We ran DFT (PBEsol) on AlYO3 (R-3c, rhombohedral) and found that its theoretical widest DOS gap near the Fermi level EF is 4.986 eV and its theoretical electronic gap between occupied and empty levels is 4.986 eV.
When KRb2F3 (C2/c, monoclinic) is calculated with PET-MAD-S 1.6+D3(BJ) (machine-learned potential), the E_form is -2.97 eV atom⁻¹.
When neutral silicon on the germanium site in zinc-blende SiGe (F-43m, cubic) (32-atom host supercell, Ge-rich regime) is calculated with DFT (PBEsol), the E_f is -0.09 eV.
We ran PBE+D3 on a 2D form of GaInSeTe (R3m, rhombohedral) (2 monolayers) and found that its cleavage energy is 0.31 J m⁻².
We ran DFT (PBE) on a 2D form of α-GeSe (2 monolayers) and found that its electron affinity (EA) is 3.52 eV. Experiment gives GeSe (Pnma) an electron affinity of 4.27 eV (ionisation energy less the band gap).
We ran DFT (PBE) on a (010)-oriented GeSi2N4 surface (P2_1/m, monoclinic) (thickness t = 5.9 Å) and found that its E_vac − E_VBM is 6.19 eV.
We ran DFT (PBEsol) on a substitutional indium impurity at the tin site in SnSi2O6 (C2, monoclinic) (1 out of 4) and found that its net spin magnetization integrated over the cell is 1 μB and its largest atomic spin magnetic moment is 0.113 μB.
We ran r2SCAN meta-GGA on a neutral Ti vacancy (site 1 of 2) in PbTi3O8 (Cmmm) (24-atom cell, from the pure elements) and found that its E_f is 15.96 eV.